With r2SCAN+SOC, we obtain for CMo2 (P-3m1) a volume per atom of 12.5 Å³ per atom.
With DFT-PBEsol, we obtain for defect chalcopyrite MnGa2Se4 (under biaxial strain of -1.2% in the (001) plane) a volume per atom of 23.8 Å³ per atom. Measurements on unstrained MnGa2Se4 (I-4) find a volume of 24.76 Å³/atom (diffraction).
With DFT (LDA), we obtain for PbHfO3 (R3m) a volume per atom of 13.7 Å³ per atom. Measurements on PbHfO3 (Pbam) find a volume of 14.10 Å³/atom (100 K, diffraction).
Calculations on InAl3N3As (Pm) with rMS-RPBEl yield a volume per atom of 14.4 Å³ per atom.
With vdW-DF, we obtain for NiAgCu2 (I-4m2) a volume per atom of 14.0 Å³ per atom.
Calculations on Sr2Zr3O8 (C2/m) with DFT (r2SCAN) yield a volume per atom of 15.4 Å³ per atom.
With r2SCAN+D3(BJ), we obtain for Zr3S5Se (Cm) a volume per atom of 23.3 Å³ per atom.
With DFT (r2SCAN), we obtain for Mg2CdZnSe4 (Cm) a volume per atom of 26.0 Å³ per atom.
Calculations on HfPt5 (Cmmm) with hybrid DFT (HSE06) yield a volume per atom of 15.8 Å³ per atom.
Calculations on AgZrRuRh (F-43m) with HSEsol yield a volume per atom of 15.7 Å³ per atom.
With hybrid DFT (HSE06), we obtain for NiAu3 (P4/mmm) a volume per atom of 15.7 Å³ per atom.
With MACE-MPA-0 (machine-learned potential), we obtain for Ir5Al4Ge (P4/mmm) (uniaxial strain ε = -1% along [110]) a volume per atom of 13.9 Å³ per atom.
With PET-OMAD-S (machine-learned potential), we obtain for RuPt2Al4 (R-3m) a volume per atom of 15.0 Å³ per atom.
Calculations on TaWTi (Amm2) with r2SCAN+SOC yield a volume per atom of 16.8 Å³ per atom.
With SevenNet-l3i5 (machine-learned potential), we obtain for Pt2Zn4AlSi (P-6m2) a volume per atom of 15.7 Å³ per atom.
With r2SCAN+rVV10, we obtain for Mg3ZnGe2O8 (P-3m1) a volume per atom of 10.9 Å³ per atom.
Calculations on Li6NI3 (P-3m1) with TPSS yield a volume per atom of 20.0 Å³ per atom.
With PET-OMAD-S (machine-learned potential), we obtain for NbCuNi6 (Cmmm) (-2% biaxial strain in the (001) plane) a volume per atom of 11.0 Å³ per atom.
Calculations on BaMg6Al2 (P4/mmm) with hybrid DFT (HSE06) yield a volume per atom of 25.3 Å³ per atom.
Calculations on Cu2CdGeSe3Te (Cm) (uniaxial strain ε = -0.5% along [010]) with DFT (LDA) yield a volume per atom of 23.4 Å³ per atom.
Calculations on ZnCd3Te3Se (R3m) with DFT (r2SCAN) yield a volume per atom of 31.8 Å³ per atom.
With optB88-vdW, we obtain for Ga3AsSb2 (I-4m2) a volume per atom of 28.4 Å³ per atom.
Calculations on Cu2InAlS3Se (P1) with DFT (r2SCAN) yield a volume per atom of 20.5 Å³ per atom.
With DFT (r2SCAN), we obtain for InB4N5 (Imm2) a volume per atom of 7.4 Å³ per atom.
Calculations on Li5BiF8 (C2/m) with SevenNet-0 (machine-learned potential) yield a volume per atom of 12.0 Å³ per atom.
Calculations on InN (F-43m) (uniaxial strain ε = -2.4% along [111]) with MS0 yield a volume per atom of 15.6 Å³ per atom. Measurements on unstrained InN (P63mc) find a volume of 15.39 Å³/atom (diffraction).
With rev-vdW-DF2, we obtain for ZrSSe (R-3m) a volume per atom of 24.2 Å³ per atom.
Calculations on MgPSe3 (R-3) with HSE06+D3 yield a volume per atom of 24.2 Å³ per atom. Measurements on it find a volume of 23.91 Å³/atom (diffraction).
Calculations on Y2VIr3 (R-3m) with DFT-PBEsol yield a volume per atom of 17.3 Å³ per atom.
Calculations on MoIr3 (P63/mmc) (+0.75% biaxial strain in the (0001) plane) with r2SCAN-L yield a volume per atom of 14.8 Å³ per atom. Measurements on unstrained MoIr3 (P63/mmc) find a volume of 14.29 Å³/atom (diffraction).
Calculations on Mg5CdS3Se3 (Pmm2) with DFT-PBEsol yield a volume per atom of 19.3 Å³ per atom.
With hybrid DFT (HSE06), we obtain for Sc6AlGaSi4 (C2/m) (under biaxial strain of -1.6% in the (001) plane) a volume per atom of 18.1 Å³ per atom.